Simulation summary

compound, space group, system, functional, remark, result, experiment
MgIn₂S₄, No. 186, -, r2SCAN+rVV10, doubtful: it includes the strain energy of another functional's geometry, E_f -0.99 eV/atom, -
Sc₄SbS₂, No. 63, "under biaxial strain of -4.5% in the (001) plane, other dimensions fixed", HISS, -, average DOS within approximately ±0.4 eV of the Fermi level 0.345 states/eV per atom; elastic strain energy 61.43 meV atom⁻¹; average in-plane stress (tensile positive) -12.01 GPa, -
UNiSn₂, No. 129, -, HSE06, not the ground state, net magnetic moment μ 0.54 μ_B/atom, -
CoRh₃Cu₄Al₈, No. 44, under biaxial strain of +0.75% in the (001) plane, r2SCAN, -, a-axis length 5.090 angstrom; unit-cell parameter b 8.077 angstrom; c lattice constant 10.17 angstrom; density 6.652 g/cm³; average nearest-neighbor distance 2.521 angstrom; minimum first-shell coordination distance d_min of Cu 2.521 angstrom, -
Mg6SnO8, Fm-3m, +0.75% biaxial strain in the (001) plane, r2SCAN, -, calculated lowest direct bandgap 4.569 eV, -
BaMgCu₂P₂, No. 164, under biaxial strain of -1.5% in the (101̄0) plane, v2-sregTM, -, average DOS within approximately ±0.2 eV of the Fermi level 0.099 states/eV per atom, -
In₆Al₃GaP₁₀, No. 6, "under biaxial strain of -4.5% in the (100) plane, other dimensions fixed", PBEsol, -, mh* (harmonic average over directions) 0.254 m0; elastic strain energy 58.16 meV atom⁻¹; average in-plane stress (tensile positive) -9.651 GPa, -
Ta4Co, I4/m, -, r2SCAN, -, "density 15.46 g/cm³; average nearest-neighbor distance 2.710 angstrom; a-axis length 7.368 angstrom; c lattice constant 3.096 angstrom; ⟨dNN⟩ (Co site, 8-fold coordination) 2.710 angstrom", -
TiNbRu2Co2, Imm2, +2.25% biaxial strain in the (010) plane, PBEsol, -, average volume per atom 13.9 Å³/atom, -
WSSe, No. 156, -, N12-SX, -, calculated lowest direct bandgap 1.158 eV, "WSSe (alloy, P63/mmc): optical gap = 1.77 eV (1 layer, micro-photoluminescence peak)"
Zr₄HfSiN₂, No. 187, -, SevenNet-0 (machine-learned potential), without LO-TO splitting, highest Γ-point phonon frequency 422 cm⁻¹, -
WZ GaAs, -, +5.4% shear deformation between [0001] and [11̄00], v2-sregTM, -, E_onset (α = 10 μm⁻¹) 2.233 eV; reflectivity at 589 nm 37.54 %; real part of the complex refractive index at 589 nm 4.137; Im(ñ) at 589 nm 0.322; real part of the complex refractive index at 193 nm 1.082; Im(ñ) at 193 nm 2.653, "unstrained GaAs (zincblende, F-43m): refractive index = 3.6 (single crystal, n0)"
Au₂AgSb, No. 123, -, SevenNet-l3i5 (machine-learned potential), without LO-TO splitting, highest Γ-point phonon frequency 130 cm⁻¹, -
In₃GaPAs₃, No. 156, under biaxial strain of -0.75% in the (0001) plane, HSE06, -, calculated electronic band gap 0.62 eV, -
Mn₃Sn₂, No. 62, -, LDA, -, net magnetic moment μ 1.21 μ_B/atom, -
CdY, No. 221, -, PBEsol, -, "density 6.651 g/cm³; average nearest-neighbor distance 3.196 angstrom; a-axis length 3.691 angstrom; ⟨dNN⟩ (Cd site, 8-fold coordination) 3.196 angstrom", a = 3.719 Å (diffraction)